Simulation summary

Compound, Space group, Method, Result, experiment
orthorhombic Pt₃InAs₅, Pca2₁, r2SCAN+rVV10, formation energy -0.55 eV/atom, -
CoNiB, Fmmm, r²SCAN, volume 8.6 Å³/atom, -
trigonal In₂GeSe₂, P3m1, r2SCAN+rVV10, net magnetic moment 0.00 μB/atom, -
NiPd6Se4, P21212, r²SCAN, density 8.90 g/cm³; energy above competing phases 44 meV/atom; cohesive energy 3.83 eV/atom; states at Fermi level 0.43 per eV per atom, -
monoclinic K₂Nb₃SbO₁₁, C2/c, r²SCAN, bulk modulus 176 GPa, -
trigonal CuRh₂O₃, P3m1, r2SCAN+U, volume 11.9 Å³/atom, -
rhombohedral PbTiO₃ (lead titanate), R3̄, r2SCAN+rVV10, bulk modulus 22 GPa, PbTiO3 (P4mm): bulk modulus 81.56 GPa
hexagonal Ti₂Mn₃Ga, P6₃/mmc, r²SCAN, volume 14.6 Å³/atom, -
monoclinic BiMoS₃, P2₁, r2SCAN+rVV10, formation energy -0.66 eV/atom, -
tetragonal sodium tantalate, -, r²SCAN, formation energy -2.90 eV/atom, "NaTaO3 (orthorhombic perovskite, Pnma): formation enthalpy -1378 kJ/mol (powder, 298 K, oxide melt solution calorimetry with thermochemical cycle)"
monoclinic AgTiF₆, C2, r2SCAN+U, bulk modulus 13 GPa, -
trigonal Au₄PCl, P3̄, r2SCAN+rVV10, formation energy -0.11 eV/atom, -